## Sr2PtZnN [#11]
DFT-r2SCAN results
R at λ = 450 nm: 35 %
R at λ = 550 nm: 35 %
R at λ = 633 nm: 35 %
R at λ = 650 nm: 35 %

## Li2BaSe2 [I4/mmm]
DFT-r2SCAN results
valence-band hole effective mass within the ab plane: 2.3 mₑ
c-axis hole effective mass: 0.37 mₑ

## Bi6CoO8(SO4)2 [#5]
r²SCAN+U results
E_above_hull: 0.0 meV/atom
ρ_calc: 7.48 g/cc
SOC-corrected formation energy: -1.425 eV/atom

## Sr2Pd4Ge3Bi [#115]
DFT-r2SCAN results
remark: metallic, and in good metals electrons carry most of the heat
B/G: 3.84
longitudinal wave velocity: 3.83 km/s
shear wave velocity: 1.68 km/s
Debye sound velocity v_D: 1.90 km/s
θ_Debye: 204 K
glass limit of κ_lat: 0.52 W/(m·K)

## tetragonal PrVO4 [#141]
GW (G0W0 from r²SCAN) results
remark: 4f levels left out
computed E_g: 5.3 eV
measured: band gap 3.06 eV (optical absorption)

## InSnCl3 [#148]
r²SCAN+rVV10 results
formation enthalpy: -1.1 eV/atom

## La2Pd2Pb [#127]
DFT-r2SCAN results
formation enthalpy: -0.9 eV/atom

## Ca6P2NCl3 [#12]
DFT-r2SCAN results
E_above_hull: 40 meV/atom
cohesive energy per atom: 4.20 eV/atom
ρ_calc: 2.50 g/cc

## SrGe2O5 [#15]
DFT-r2SCAN results
DOS effective mass m_d* of the conduction band: 0.35 mₑ
conduction-band effective DOS at 300 K: 5.2e+18 cm⁻³
gap to the next-higher conduction band: 2.43 eV
effective mass (holes): 3.5 mₑ
hole density-of-states effective mass: 5.9 mₑ
effective DOS N_v (T = 300 K): 3.6e+20 cm⁻³

## HfBe2 [#191]
DFT-r2SCAN results
shear modulus: 111 GPa
elastic modulus: 259 GPa
Poisson ratio: 0.17
ρ_calc: 8.33 g/cc
bulk modulus: 131 GPa
elastic anisotropy (universal index): 0.42
measured: density 8.322 g/cm³ (X-ray density)

## TlPb2PuCl8 [#10]
r²SCAN+U results
volume: 33 Å3/atom

## MgZrS3 [#11]
DFT-r2SCAN results
slope of E_g versus pressure: -52.0 meV/GPa
computed band-gap deformation potential dE_g/d ln V: 2.61 eV
computed volume deformation potential of the minimum direct band gap: 2.61 eV
bulk modulus: 50.1 GPa

## La4Ir3 [#166]
DFT-r2SCAN results
CIE 1976 lightness: 76
CIELAB a*: 0.00
CIE b*: 2
CIE 1976 a,b chroma: 2

## Na3Li2AlF9 [#164]
DFT-HSE06 results
largest magnitude of the magnetisation integrated over one F-centred atomic sphere: 0.34 μB

## Y3InO [P63/mmc]
DFT-r2SCAN results
remark: metallic, and in good metals electrons carry most of the heat
B/G: 1.56
longitudinal wave velocity: 4.80 km/s
shear wave velocity: 2.82 km/s
Debye sound velocity v_D: 3.13 km/s
θ_Debye: 330 K
glass limit of κ_lat: 0.73 W/(m·K)

## Ba3AlP3 [#64]
r²SCAN+rVV10 results
m*_h,b: 0.63 mₑ
c-axis hole effective mass: 0.88 mₑ
a-axis hole effective mass: 4.2 mₑ

## Ca2FeO3Cl [#129]
r²SCAN+U results
11 component of the elastic stiffness tensor in Voigt notation: 166 GPa
12 component of the elastic stiffness tensor in Voigt notation: 89.9 GPa
13 component of the elastic stiffness tensor in Voigt notation: 39.6 GPa
33 component of the elastic stiffness tensor in Voigt notation: 62.5 GPa
44 component of the elastic stiffness tensor in Voigt notation: 46.3 GPa
66 component of the elastic stiffness tensor in Voigt notation: 76.8 GPa

## MgHf2Mn [P4/mmm]
DFT-r2SCAN results
magnetic moment per atom: 0.0 μB/atom

## Ru2AlGe [Fm-3m]
DFT-r2SCAN results
CIE 1976 lightness: 66
CIELAB a*: -4
CIE b*: -9
CIE 1976 a,b chroma: 10

## RuPd4Al5 [#123]
DFT-r2SCAN results
imaginary part of the interband dielectric function at 0.5 eV: 50
imaginary part of the interband dielectric function at 0.75 eV: 34
imaginary part of the interband dielectric function at 1 eV: 27
imaginary part of the interband dielectric function at 1.25 eV: 19
imaginary part of the interband dielectric function at 1.5 eV: 11
imaginary part of the interband dielectric function at 2 eV: 7.3

## RbTl2TaSe4 [#121]
r²SCAN+rVV10 shifted to the HSE06 gap results
refractive index perpendicular to the c axis at 589 nm: 2.83
n_c(589 nm): 2.54

## Tl3Sm3NpS8 [#166]
r²SCAN+rVV10 results
remark: 4f levels left out
computed E_g: 1.1 eV

## Cs3CuBr5 [#72]
DFT-HSE06 results
computed minimum direct band gap: 1.70 eV

## CrPdAs [#62]
DFT-HSE06 results
computed E_g: 0.0 eV

## Tl2GeIBrCl2 [#107]
r²SCAN+rVV10 results
E_above_hull: 30 meV/atom
cohesive energy per atom: 2.93 eV/atom
ρ_calc: 5.62 g/cc
SOC-corrected formation energy: -0.829 eV/atom

## Sc4GaGeN [Cmcm]
DFT-r2SCAN results
formation enthalpy: -1.1 eV/atom

## BaIr4Sn6 [#121]
DFT-r2SCAN results
bare intraband plasma frequency ħω_p: 2.83 eV
smallest principal Drude plasma energy ħω_p: 1.46 eV
lowest plasmon frequency: 13.74 eV
solar absorptance α_s (opaque): 55 %
daylight transmission at 10 nm thickness: 20 %
width of the photon-energy range with hyperbolic dispersion: 0.20 eV

## CaSc2AlO [#123]
DFT-r2SCAN results
formation enthalpy: -1.4 eV/atom

## RbCe2Cl6 [C2/c]
r²SCAN+U results
effective DOS N_v (T = 300 K): 1.1e+21 cm⁻³
VB1–VB2 splitting in the spin channel of the VBM: 0.00 eV

## AlRhF6 [R-3]
DFT-r2SCAN results
shear modulus: 50.8 GPa
elastic modulus: 117 GPa
Poisson ratio: 0.15
ρ_calc: 4.56 g/cc
bulk modulus: 50.9 GPa
elastic anisotropy (universal index): 3.3

## FeCo2Ga4 [#139]
DFT-r2SCAN results
K_0: 133 GPa

## La2MgCu3Ge4 [#115]
DFT-r2SCAN results
shear modulus: 48.1 GPa
elastic modulus: 122 GPa
Poisson ratio: 0.27
ρ_calc: 6.82 g/cc
bulk modulus: 88.7 GPa
elastic anisotropy (universal index): 0.46